## BiSbOS2 (P4/nmm)
r²SCAN+D3(BJ) results
lattice constant a: 3.890 angstrom
lattice parameter c: 13.70 angstrom
crystallographic density D_x: 6.580 g/cm^3
average nearest-neighbor distance ⟨d_NN⟩: 2.440 angstrom

## La2FeZnO6 (R-3), at 15 GPa
PBEsol results
lattice constant a: 5.371 angstrom
lattice parameter c: 12.77 angstrom
crystallographic density D_x: 7.734 g/cm^3
average nearest-neighbor distance ⟨d_NN⟩: 1.959 angstrom
shortest La–neighbor distance in the first coordination shell: 2.388 angstrom
first-shell La bond distance (max.): 2.670 angstrom

## marcasite-type iron diselenide, at 8 GPa
r2SCAN results
lattice constant a: 4.692 angstrom
lattice parameter b: 5.660 angstrom
lattice parameter c: 3.514 angstrom
crystallographic density D_x: 7.608 g/cm^3
average nearest-neighbor distance ⟨d_NN⟩: 2.315 angstrom
shortest Fe–neighbor distance in the first coordination shell: 2.315 angstrom
expt.: FeSe2 (Pnnm): a = 4.8, b = 5.782, c = 3.583 Å (diffraction, on the paper's own axes); FeSe2 (Pnnm) at ambient pressure: density 7.134 g/cm³ (300 K)

## BeZn3SeTeS2 (Pmm2)
r2SCAN results
lattice constant a: 3.909 angstrom
lattice parameter b: 7.814 angstrom
lattice parameter c: 5.483 angstrom
crystallographic density D_x: 4.719 g/cm^3
average nearest-neighbor distance ⟨d_NN⟩: 2.305 angstrom

## L12 TiIr3
r2SCAN results
lattice constant a: 3.851 angstrom
crystallographic density D_x: 18.16 g/cm^3
average nearest-neighbor distance ⟨d_NN⟩: 2.723 angstrom
expt.: a = 3.847 Å (L1_2)

## CoTeI (Pmmn), +0.8% strain applied along the [100] axis
r²SCAN+rVV10 results
lattice constant a: 3.802 angstrom
lattice parameter b: 5.049 angstrom
lattice parameter c: 8.236 angstrom
crystallographic density D_x: 6.585 g/cm^3
average nearest-neighbor distance ⟨d_NN⟩: 2.555 angstrom
shortest I–neighbor distance in the first coordination shell: 2.596 angstrom

## HfGeSe (P4/nmm)
PBEsol results
lattice constant a: 3.668 angstrom
lattice parameter c: 8.147 angstrom
crystallographic density D_x: 10.00 g/cm^3
average nearest-neighbor distance ⟨d_NN⟩: 2.710 angstrom
expt.: a = 3.69, c = 8.2 Å, density 9.8 g/cm³ (tetragonal, X-ray density from lattice parameters)

## Sc-Zr-Cu compound Sc3ZrCu2 (P4/mmm), +1.2% equibiaxial strain in (001)
r2SCAN results
lattice constant a: 3.264 angstrom
lattice parameter c: 10.96 angstrom
crystallographic density D_x: 5.020 g/cm^3
average nearest-neighbor distance ⟨d_NN⟩: 2.884 angstrom
shortest Cu–neighbor distance in the first coordination shell: 2.813 angstrom
first-shell Cu bond distance (max.): 2.820 angstrom

## Sr-Au-Zn compound SrAuZn3 (Fmm2)
PBEsol results
lattice constant a: 6.014 angstrom
lattice parameter b: 6.029 angstrom
lattice parameter c: 11.09 angstrom
crystallographic density D_x: 7.944 g/cm^3
average nearest-neighbor distance ⟨d_NN⟩: 2.702 angstrom
Zn–neighbour distance averaged over the 4 closest atoms: 2.579 angstrom

## In4P3As (P3m1), +1.6% strain applied along the [0001] axis
HSE06 results
lattice constant a: 4.188 angstrom
lattice parameter c: 14.01 angstrom
crystallographic density D_x: 4.893 g/cm^3
average nearest-neighbor distance ⟨d_NN⟩: 2.576 angstrom
shortest P–neighbor distance in the first coordination shell: 2.569 angstrom
first-shell P bond distance (max.): 2.585 angstrom

## B19 VPt, -1.6% strain applied along the [010] axis
r2SCAN results
lattice constant a: 4.391 angstrom
lattice parameter b: 2.638 angstrom
lattice parameter c: 4.795 angstrom
crystallographic density D_x: 14.71 g/cm^3
average nearest-neighbor distance ⟨d_NN⟩: 2.638 angstrom
shortest Pt–neighbor distance in the first coordination shell: 2.638 angstrom
expt.: VPt (Pmma): a = 4.413, b = 2.693, c = 4.767 Å (X-ray powder diffraction, on the paper's own axes)

## In4Al3As2Sb5 (R3m), +1% strain applied along the [0001] axis
r2SCAN results
lattice constant a: 4.416 angstrom
lattice parameter c: 76.87 angstrom
crystallographic density D_x: 4.984 g/cm^3
average nearest-neighbor distance ⟨d_NN⟩: 2.675 angstrom
shortest As–neighbor distance in the first coordination shell: 2.483 angstrom
first-shell As bond distance (max.): 2.690 angstrom